First-principles data

According to LDA, rutile MoO2 (P42/mnm) (-1% uniaxial strain along [110]) has a density of electronic states g(E) within roughly 0.2 eV on either side of the Fermi level of 0.745 states/eV per atom, a near-EF spin polarization of 25.37 % and a maximum local spin moment of 1.358 μ_B. According to r2SCAN, intermetallic TiRu₃Al₆ (Amm2) (+2% biaxial strain parallel to (010), zero out-of-plane strain) has a density of electronic states g(E) within roughly 0.2 eV on either side of the Fermi level of 0.362 states/eV per atom, a strain energy Es of 13.32 meV atom⁻¹ and a half-trace of the in-plane stress tensor (compression negative) of 7.148 GPa. According to MACE-MPA-0 (machine-learned potential), intermetallic Ta₂W₃Nb (Cmm2) has a Hill shear modulus of 85.49 GPa, a VRH Young's modulus of 231.6 GPa, a Poisson's ratio νH in the Hill approximation of 0.355, a longitudinal sound velocity vl (polycrystalline) of 4.835 km s⁻¹, a polycrystalline transverse sound velocity of 2.295 km s⁻¹ and a θD from elastic constants of 298.0 K. At the PET-OMAD-S (machine-learned potential) level, indium gallium nitride (InGa₅N₆) (Cm) ((001)-plane biaxial strain: +1.5%) shows a V/N of 12.2 Å^3/atom. At the LDA level, WNbSiGe (Pmm2) shows a density of electronic states g(E) within roughly 0.2 eV on either side of the Fermi level of 0.531 states/eV per atom. According to LDA, HfMoTi2O8 (C222) has a total magnetic moment per atom of 0.14 μB/atom. According to PBE, intermetallic NbMo₄ (I4/mmm) has a density of 9.549 g cm⁻³, a mean distance to the closest neighbouring atom of 2.656 Å, a lattice constant a of 2.656 Å, a length of lattice vector c of 23.50 Å and an average Nb-site bond length (12 nearest neighbors) of 2.921 Å. According to PBE, intermetallic PrFe₃Ni₇ (R3̄c) has a V/N of 13.7 Å^3/atom. According to LDA, hexagonal NiS ((0001)-plane biaxial strain: +2%) has a calculated VBM–CBM gap of 0.00 eV. When unstrained NiS (hexagonal NiAs-type, low-temperature phase, P63/mmc) is measured, the band gap is 0.15 eV (single crystal, optical reflectivity). According to rigid-ion Morse (force field), orthorhombic Ba2SiO4 (Pnma) (+0.75% biaxial strain in the (010) plane) has a V/N of 16.7 Å^3/atom. In the lab, unstrained Ba2SiO4 (Pnma) shows a volume of 15.84 Å³/atom (diffraction). At the PBE+D3 level, chalcopyrite ZnSnAs₂ (I4̄2d) shows an elastic stiffness constant C44 of 43.05 GPa, a Poisson's ratio νH in the Hill approximation of 0.274, a longitudinal sound velocity vl (polycrystalline) of 4.373 km s⁻¹, a polycrystalline transverse sound velocity of 2.439 km s⁻¹ and a θD from elastic constants of 273.9 K. In experiments on it, the transverse speed of sound is 2.49 km/s and the Debye temperature is 271 K (chalcopyrite). At the SevenNet-0 (machine-learned potential) level, ordered W₀.₂₅Mo₀.₇₅N (P6̄m2) shows a formation energy of -0.39 eV/atom. According to PET-MAD-S 1.6 (machine-learned potential), Sc₂AlGaSiO₈ (Cm) ((010)-plane biaxial strain: +2%) has a V/N of 10.7 Å^3/atom. According to MACE-MPA-0 (machine-learned potential), PtSiCSn (P3m1) has a compression modulus of 105 GPa. According to HSE06@PBE, ZnSiO₃ (R32) (uniaxial ε_[112̄0] = +4.5%, ε⊥ = 0) has a calculated VBM–CBM gap of 4.71 eV. According to r2SCAN, a two-dimensional (2D) nanosheet of MoWS₃Se (remark: doubtful) has an electron affinity (EA) of 4.21 eV. According to r2SCAN, beta-Mn₂V₂O₇ (C2/m) (+1.5% uniaxial deformation along [100]) (remark: doubtful) has a direction-averaged hole mass mh (harmonic mean) of 0.720 m_0. According to LDA, Cu₂Tl₂SSe₃ (C2) has a formation energy of -0.23 eV/atom. According to PBE+D3(BJ), Mg3SeTe2 (P3m1) has a minimum optical phonon frequency ω_min at the Γ point (imaginary modes negative) of 31.03 1/cm. According to PBE+D3(BJ), MoAsF (R3m) has a lattice constant a of 3.031 Å, a length of lattice vector c of 18.05 Å, a density of 6.586 g cm⁻³, a mean distance to the closest neighbouring atom of 2.306 Å, a shortest bond length from As to its first coordination sphere of 2.533 Å and a longest As bond length in the first coordination shell of 2.533 Å. At the HSE06 level, C40 WSi₂ shows a calculated VBM–CBM gap of 0.44 eV. In experiments on WSi2 (hexagonal, P6222), the band gap is 0.4 eV (film, resistivity vs temperature). At the HSE06@PBE level, Sn₂S₃O₁₂ (R3̄) (-3% biaxial strain parallel to (0001), zero out-of-plane strain) shows a calculated Eg^dir of 4.466 eV. At the HSE06@PBE level, InGaS2 (P3m1) shows a calculated VBM–CBM gap of 1.82 eV. According to PW91, a two-dimensional (2D) nanosheet of cadmium manganese chloride (CdMnCl₄) has a maximum local spin moment of 4.656 μ_B.